PBEsol predicts that a slab cut parallel to the (110) plane of MnFe$_2$PdNi$_2$ (slab thickness of about 7 Å, indexed in the ordered cell, Mn atoms nearest the surface replaced with Co) has a calculated band gap E$_g$ of 0.00 eV.

SOGGA gives orthorhombic Co$_2$Pd$_2$Ni$_3$ in Imm2, No. 44 a calculated band gap E$_g$ of 0.00 eV.

HSE12s predicts that the (010) surface of orthorhombic Mg$_8$Au$_3$Bi$_2$ in Cmmm, No. 65 (slab thickness = 21.9 Å) has a calculated band gap E$_g$ of 0.00 eV.

PBEsol predicts that tetragonal CoPt$_2$Ni in P4/mmm, No. 123 has a calculated band gap E$_g$ of 0.00 eV.

HSE06 gives the (11$\bar{2}$0) surface of hexagonal SrPt$_2$Ge in P6$_3$/mmc, No. 194 (slab thickness = 10.8 Å) a calculated band gap E$_g$ of 0.00 eV.

PBEsol predicts that the (110) surface of orthorhombic Ag$_2$HgGeSe$_2$Te$_2$ in Fmm2, No. 42 (slab thickness = 15.3 Å) has a calculated band gap E$_g$ of 0.58 eV.

HSE06 predicts that the (10$\bar{1}$0) surface of hexagonal CaPtGe in P$\bar{6}$2m, No. 189 (slab thickness = 18.2 Å) has a calculated band gap E$_g$ of 0.00 eV.

Experimentally, bulk Ti3Ir (Pm-3n) has a band gap of 0 eV (a metal, no gap). r2SCAN predicts that the (010) surface of orthorhombic Ti$_3$Ir in Immm, No. 71 (slab thickness = 6.6 Å) has a calculated band gap E$_g$ of 0.00 eV.